compound & symmetry & system & theory & remark & volume per atom [Å³ per atom] & observed \\
\hline
O8 Si1 Ti1 Zr2 & #119 & ε$_{biax}$ = +2% in the (001) plane & MACE-MPA-0 (machine-learned potential) & - & 12 & - \\
Ge1 Si10 Sn1 & #8 & ε$_{biax}$ = -1.2% in the (010) plane & PBE & - & 21 & - \\
GePb5C5Sn & Cm & +3% biaxial strain in the (001) plane & PET-OMAD-S (machine-learned potential) & - & 21 & - \\
Cu3 Sc1 Se3 & #148 & - & r2SCAN & - & 19 & - \\
Cd1 Hg1 S2 & #156 & - & Stillinger-Weber (force field) & - & 25 & - \\
Lu1 O3 Sc1 & #156 & - & SevenNet-l3i5+D3(BJ) (machine-learned potential) & - & 12 & - \\
TiIrO3 & R3 & - & PBE & - & 11 & - \\
RhCu2Al6 & C2/m & at 5 GPa & r2SCAN & - & 16 & - \\
Ge2 S1 Se1 & #166 & - & PET-MAD-S 1.6 (machine-learned potential) & - & 21 & - \\
Lu1 N3 Sc2 & #71 & ε_[001] = +2.4%, uniaxial & MACE-MPA-0 (machine-learned potential) & - & 12 & - \\
Cd5Se3Te2 & Imm2 & - & PET-OMat-S+D3(BJ) (machine-learned potential) & - & 31 & - \\
Ge1 N8 Si5 & #82 & - & r2SCAN & - & 10 & - \\
hexagonal Na3Sb & P63/mmc & - & PET-MAD-S 1.6 (machine-learned potential) & - & 29 & volume = 29.48 Å³/atom (diffraction) \\
ferrous sulfide & #129 & ε$_{biax}$ = -0.8% in the (001) plane & LDA & - & 15 & unstrained FeS (P4/nmm): volume = 17.03 Å³/atom (298 K, diffraction) \\
Al1 B2 N3 & #42 & under 3 GPa pressure & rVV10 & - & 10 & - \\
sulphur & #154 & - & LDA & doubtful: it relaxed to a cell whose proportions differ from the given one's by over 8% & 21 & S (Fddd): volume = 25.78 Å³/atom (diffraction) \\